Computed values

Formula	Symmetry	System	Theory	Remark	Result	observed
GeInSbTe$_{4}$	-	atomically thin sheet	LAK	doubtful	ionisation energy 5.40 eV	-
orthorhombic LiFeF$_{3}$	Cmc2$_{1}$	-	AM05	-	total magnetic moment per atom 0.00 μB/atom	-
tetragonal Ag$_{2}$YInSe$_{4}$	I-4	-	revPBE	doubtful	m$_{h}$* (harmonic average over directions) 2.040 mₑ	-
orthorhombic CoPdSi$_{2}$	Pmn2$_{1}$	-	MACE-MPA-0 (machine-learned potential)	-	G$_{VRH}$ 70.55 GPa; Young's modulus E in the Hill approximation 186.2 GPa	-
orthorhombic NaNO$_{2}$	Imm2	+1.6% strain along the [010] axis, no transverse cell relaxation	GW (G0W0 from PBE)	-	calculated electronic band gap 6.64 eV	unstrained NaNO2 (Imm2): optical gap 3.22 eV (77 K, optical absorption onset)
Al2B2N3P	Pmm2	-	DFT-LDA	-	near-Fermi-level density of states (DOS, window half-width ≈ 0.2 eV) 0.185 states/eV per atom	-
delta′-Ti$_{2}$N	-	under biaxial strain of -1.6% in the (001) plane	GGA-PBE	-	calculated electronic band gap 0.00 eV	-
orthorhombic NbTiS$_{4}$	Pmn2$_{1}$	-	MACE-MPA-0 (machine-learned potential)	doubtful: it relaxed to a cell whose proportions differ from the given one's by over 8%	enthalpy of formation -1.03 eV atom⁻¹	-
hexagonal AuLi	P6$_{3}$/mmc	-	GGA-PBE	-	volume 19.0 Å^3/atom	-
tetragonal MgPb$_{3}$O$_{4}$	I4mm	under biaxial strain of +1.5% in the (001) plane	HSEsol	-	calculated electronic band gap 2.99 eV	-
tetragonal LaPbAlNbO$_{6}$	P4$_{2}$/mmc	-	r2SCAN+rVV10	-	enthalpy of formation -2.86 eV atom⁻¹	-
rutile VO$_{2}$	-	-	GGA-PBEsol	-	total magnetic moment per atom 0.33 μB/atom	-